quicklime (r²SCAN-relaxed geometry) was studied in AFQMC (remark: in a supercell of 8 atoms, carried to the infinite crystal by the RPA), where its mean atomic volume equals 13.9 Å3/atom. In the lab, it shows a volume of 13.91 Å³/atom (diffraction).